Calculated properties

TaW2Mo2 (space group R-3m), (10-11) surface, 11.2 Å film by EAM (force field) => surface energy σ 2.9 J m⁻²
InTi₂N (space group R3̄m, No. 166), gallium replacing indium, substitution level 1/7 by r²SCAN => substitution energy -0.3 eV
IrMoZrHf (space group F4̄3m, No. 216), neutral hafnium on the iridium site, calculated in a cell of 32 atoms by r²SCAN => mean radial displacement of the defect's first coordination shell (positive outward) 0.086 Å, maximum atomic displacement in the host lattice 0.090 Å
Sn₂CuAs₃(010) slab (space group Cc, No. 9), t_film = 18.7 Å by r²SCAN => vacuum work function 4.6 eV
RhRbCs₃O₄ (space group Cm, No. 8) by r²SCAN => strong optical absorption onset E_onset at 10 μm⁻¹ 1.958 eV, 589 nm reflectivity 23.80 %, n(589 nm) 2.662, k (589 nm) 0.751, n(193 nm) 1.715, k (193 nm) 0.993
Cu₃RhMg₄ (space group P4/mmm, No. 123), neutral hydrogen interstitial, 32-atom simulation cell, with respect to the elemental phases by GGA-PBEsol => defect formation enthalpy ΔHf -0.2 eV
ZnCu₂SiS₃Te (space group Cc, No. 9) by r²SCAN (remark: doubtful: it includes the strain energy of another functional's geometry) => formation energy per atom -0.5 eV per atom
Y2IrNi (space group Fm-3m) by r2SCAN+rVV10 => N(E) within ~0.4 eV of EF 0.520 states/eV per atom
PtCaH₄(001) slab (space group Immm, No. 71), t_film = 10.2 Å by r2SCAN+rVV10+SOC => calculated Eg^dir 1.710 eV
Ti3AgCu4 (space group Pmm2), neutral Cu-on-Ag antisite, 32-atom cell by HSE => N(E) within ~0.4 eV of EF 0.552 states/eV per atom
Hf4MoGe3 (space group I4/mcm), (101) surface, 9.3 Å film by GGA-PBEsol => vacuum work function 3.9 eV
Pd₃NiY₄Si₂ (space group Cm, No. 8) by MS-B86bl => N(E) within ~0.4 eV of EF 0.629 states/eV per atom
Co4Pt (space group I4/m) by r²SCAN => N(E) within ~0.2 eV of EF 0.944 states/eV per atom, spin polarization around the Fermi energy -73.24 %, largest local magnetic moment (spin contribution) 1.933 Bohr magnetons
AgYCaS₃(001) slab (space group P2₁/m, No. 11), t_film = 8.8 Å by HLE17 => electron affinity (EA) 4.5 eV
Rb₄I₇Cl (space group Amm2, No. 38) by r2SCAN+rVV10 => formation energy per atom -1.4 eV per atom
SiSn(001) slab (space group Fmmm, No. 69), H-capped slab of thickness 16.4 Å by HSE => ionization energy 4.2 eV
MgLa2N2 (space group I4/mmm), (110) surface, 10.6 Å film by GGA-PBEsol => surface energy σ 0.8 J m⁻²
V₃B₂ (space group Cmcm, No. 63) by MACE-MPA-0 (machine-learned potential) (remark: doubtful: it relaxed to a cell whose proportions differ from the given one's by over 8%) => bulk modulus 203 GPa
Nb₂TiSi₂ (space group P4/mbm, No. 127), aluminum replacing silicon, substitution level 1/12 by r²SCAN => cell length a 6.691 Å, lattice constant c 3.492 Å, avg. dopant–NN distance (9 neighbors) 2.646 Å, relative change in mean atomic volume 0.668 %
MnCo2Ge (space group I4/mmm) by r²SCAN => elastic tensor component C13 164.8 GPa, elastic tensor component C33 305.3 GPa, elastic tensor component C44 144.2 GPa, largest local magnetic moment (spin contribution) 3.243 Bohr magnetons, Poisson's ratio from the Hill-averaged bulk and shear moduli 0.282, longitudinal wave velocity of the polycrystalline aggregate 6.325 km/s [lab value: MnCo2Ge (Fm-3m): ordered moment = 3.25 μB (for Mn, XMCD)]
YHOSe (space group P21/m), (010) surface, 11.8 Å film by r2SCAN+D3(BJ) => ionization energy 5.1 eV
FeNaK₂O₃ (space group Cmme, No. 67), arsenic replacing oxygen (next to 1 Fe), substitution level 1/12 by r²SCAN => substitution energy 4.3 eV
Zr₅C₄N (space group C2/m, No. 12), neutral vacancy on the zirconium sublattice (site 1 of 3), 30-atom simulation cell, with respect to the elemental phases by LDA (remark: doubtful: it includes the strain energy of another functional's geometry) => defect formation enthalpy ΔHf 9.9 eV
CsRbAgAuSSe (space group P1) by AM05 (remark: doubtful: it includes the strain energy of another functional's geometry) => ΔH_mix relative to CsRbAg₂SSe (Amm2) and CsRbAu₂SSe (Amm2) -9.650 meV atom⁻¹